Simulation summary

Compound, Symmetry, Case, Functional, Remark, E_f [eV per atom], measured
AsTi3, "Pm-3n, #223", -, r2SCAN, -, -0.5, -
Ca2O8Si3, "C2/m, #12", -, WC, doubtful: it includes the strain energy of another functional's geometry, -3.1, -
Au4CaMg, "F-43m, #216", -, r2SCAN-L, -, -0.4, -
S2Se2SnW, "P-3m1, #164", -, vdW-DF3-opt1, -, -0.4, -
NbO6ScSr2, "P4/mcc, #124", -, vdW-DF2, doubtful: it includes the strain energy of another functional's geometry, -3.5, -
CaS3Sn2, "P-3m1, #164", -, LDA, -, -1.1, -
IrPtSi2, "Pmc2_1, #26", -, SevenNet-l3i5 (machine-learned potential), -, -0.7, -
Al2GaLuN4, "Cmmm, #65", -, revTPSS, -, -1.0, -
Bi2O6Zn, "C2, #5", -, LDA, doubtful: it includes the strain energy of another functional's geometry, -1.2, -
AuFe, "P4/mmm, #123", -, GAM, -, 0.2, -
B2 HfNi, -, -, mBEEF, -, -0.4, HfNi (Cmcm): formation enthalpy -96.7 kJ/mol (by direct synthesis calorimetry)
As2C3Ta5, "R-3m, #166", -, PET-OMat-S (machine-learned potential), -, -0.6, -
LuScSi2, Amm2, -, HSE06, -, -0.9, -
NbRu3Ta, "Cmmm, #65", -, BEEF-vdW, doubtful: it includes the strain energy of another functional's geometry, -0.2, -
O4SiU, "I4_1/amd, #141", -, SevenNet-l3i5 (machine-learned potential), -, -3.0, "formation enthalpy -1970 kJ/mol (powder, 298 K, oxide melt solution calorimetry)"
BaRhSi, "P2_13, #198", -, LDA, doubtful: it includes the strain energy of another functional's geometry, -0.7, -
Sn3PtS7Te, R3m, -, WC, doubtful: it includes the strain energy of another functional's geometry, -0.4, -
Ca2HfS2Se2, I4/mmm, -, PET-OMat-S (machine-learned potential), -, -1.6, -
F6ReSr, "R-3m, #166", -, r2SCAN, -, -3.1, -
FeSe4V4, "I4/m, #87", -, PBEsol, -, -0.6, -
C4H6N4O3Te2, "P-1, #2", -, rVV10, -, -0.1, -
eta-AuSn4, Ccce, -, MS-PBEl, -, -0.1, AuSn4 (Aea2): formation enthalpy -39.5 kJ/mol (by solution calorimetry)
Cs3SO4Br, P-43m, -, PBEsol+D3, -, -1.9, -
GeY, "P6_3/mmc, #194", starting from the NiAs-type structure, PBEsol, -, -0.6, -